Calculations on the (011) orthorhombic Hf2SnSb3 surface [Pmn21, no. 31] with r2SCAN+rVV10 yield a surface energy γ of 1.13 J m-2.

Calculations on monoclinic Hf3C2O [C2/m, no. 12] with r2SCAN yield a ΔH_f of -1.69 eV per atom.

With r2SCAN, we obtain for Hf9Mo4B [P63/mmc] a volume per atom of 19.1 Å3/atom. When Hf9Mo4B (P63/mmc) is measured, the volume is 19.27 Å³/atom (diffraction).

With r2SCAN, we obtain for orthorhombic CrCoB3 [Cmcm, no. 63] a shear modulus G of 187 GPa and an E of 453 GPa.